Calculations on MoN₂F₄ in P1̄ (at 4 GPa) with rVV10 (remark: without LO-TO splitting) yield a highest zone-center phonon frequency of 2322 cm-1. With PBEsol, we obtain for CrB-type YGe ((001) biaxial strain, ε∥ = +1.6%, ε⊥ = 0) (remark: without LO-TO splitting) a highest zone-center phonon frequency of 202 cm-1. Calculations on 4H-silicon carbide (initial space group P63mc) with PET-OMAD-S (machine-learned potential) (remark: without LO-TO splitting) yield a highest zone-center phonon frequency of 899 cm-1. Experimentally, SiC (3-layer polytype, F-43m) has a highest zone-centre phonon of 795 cm⁻¹ (Raman). Calculations on LiCdInSe3 in Cm (+2.4% biaxial strain in the (001) plane) with PBEsol (remark: without LO-TO splitting) yield a highest zone-center phonon frequency of 373 cm-1. With PBEsol, we obtain for FeRu₃Ga₁₂ in Amm2 (+2.4% (001) biaxial strain) (remark: without LO-TO splitting) a highest zone-center phonon frequency of 337 cm-1. Calculations on Mo₂GaC MAX phase with PBEsol (remark: without LO-TO splitting) yield a highest zone-center phonon frequency of 636 cm-1. With PBEsol, we obtain for ordered Al₀.₇₅In₀.₂₅Se in Pm3̄m (remark: without LO-TO splitting) a highest zone-center phonon frequency of 185 cm-1. Calculations on C11b Ti₂Pd (-2.25% uniaxial deformation along [100], cell otherwise fixed) with PBEsol (remark: without LO-TO splitting) yield a highest zone-center phonon frequency of 327 cm-1. Calculations on In₃AlP₃As in Pmm2 with PBEsol (remark: without LO-TO splitting) yield a highest zone-center phonon frequency of 390 cm-1. Calculations on Y₂IrSi in Amm2 with PBEsol (remark: without LO-TO splitting) yield a highest zone-center phonon frequency of 331 cm-1. Calculations on CsYSSe in R3m with PET-OMAD-S (machine-learned potential) (remark: without LO-TO splitting) yield a highest zone-center phonon frequency of 251 cm-1. Calculations on MoWSi₂C₄ in P3m1 with r2SCAN (remark: without LO-TO splitting) yield a highest zone-center phonon frequency of 819 cm-1. Calculations on AgSi₂P₃ in Imm2 with PBEsol (remark: without LO-TO splitting) yield a highest zone-center phonon frequency of 517 cm-1. Calculations on Ti4Fe in I4/m (-0.8% biaxial strain in the (001) plane) with r2SCAN (remark: without LO-TO splitting) yield a highest zone-center phonon frequency of 288 cm-1. With PET-OMat-S (machine-learned potential), we obtain for MnAu₅ in P6̄2m (+2.25% [0001]/[11̄00] shear strain) (remark: without LO-TO splitting) a highest zone-center phonon frequency of 157 cm-1. With HISS, we obtain for Co₂Ga₃ in P3̄m1 (remark: without LO-TO splitting) a highest zone-center phonon frequency of 293 cm-1. With r2SCAN, we obtain for α-tin(II) sulfide (-2.25% axial strain in the [010] direction) (remark: without LO-TO splitting) a highest zone-center phonon frequency of 297 cm-1. Calculations on Ga5PAs4 in I-4m2 (-1.6% biaxial strain in the (001) plane) with r2SCAN (remark: without LO-TO splitting) yield a highest zone-center phonon frequency of 367 cm-1. Calculations on HgZnSeS in Cc (-1.2% uniaxial strain along [010]) with HSE06 (remark: without LO-TO splitting) yield a highest zone-center phonon frequency of 300 cm-1. Calculations on SrPtGe₃ in I4mm (+3.6% axial strain in the [001] direction) with PET-MAD-S 1.6 (machine-learned potential) (remark: without LO-TO splitting) yield a highest zone-center phonon frequency of 207 cm-1. With r2SCAN, we obtain for ordered LaSn₀.₂₅Ge₀.₇₅ in Cm (-3% (010) biaxial strain) (remark: without LO-TO splitting) a highest zone-center phonon frequency of 173 cm-1. With PBEsol, we obtain for ordered ZnS₀.₂Te₀.₈ in Imm2 (remark: without LO-TO splitting) a highest zone-center phonon frequency of 297 cm-1. With r2SCAN, we obtain for Ga₃Al₂P₂Sb₃ in R3m (+6.75% [112̄0]/[11̄00] shear strain) (remark: without LO-TO splitting) a highest zone-center phonon frequency of 422 cm-1. With r2SCAN, we obtain for BaRh₂GaAs in I4mm (remark: without LO-TO splitting) a highest zone-center phonon frequency of 260 cm-1. With HSE06, we obtain for ScNb₂Zn in P4/mmm (remark: without LO-TO splitting) a highest zone-center phonon frequency of 256 cm-1. Calculations on ZrZnGa2 in P4/mmm with MACE-MPA-0 (machine-learned potential) (remark: without LO-TO splitting) yield a highest zone-center phonon frequency of 223 cm-1. With r2SCAN, we obtain for PbSnSTe in C2/m (remark: without LO-TO splitting) a highest zone-center phonon frequency of 167 cm-1. Calculations on InAl₆N₇ in R3m with PBEsol (remark: without LO-TO splitting) yield a highest zone-center phonon frequency of 857 cm-1. With r2SCAN, we obtain for ZrNbAs in I4/mmm ((001) biaxial strain, ε∥ = +1.6%, ε⊥ = 0) (remark: without LO-TO splitting) a highest zone-center phonon frequency of 264 cm-1. With rev-vdW-DF2, we obtain for half-Heusler ScRhTe (+1.5% (001) biaxial strain) (remark: without LO-TO splitting) a highest zone-center phonon frequency of 218 cm-1. Calculations on CoAuCu in P3m1 ((112̄0) biaxial strain, ε∥ = +3%, ε⊥ = 0) with r2SCAN (remark: without LO-TO splitting) yield a highest zone-center phonon frequency of 204 cm-1. With r2SCAN, we obtain for HfZrCoNi in Amm2 (-2% (001) biaxial strain) (remark: without LO-TO splitting) a highest zone-center phonon frequency of 237 cm-1.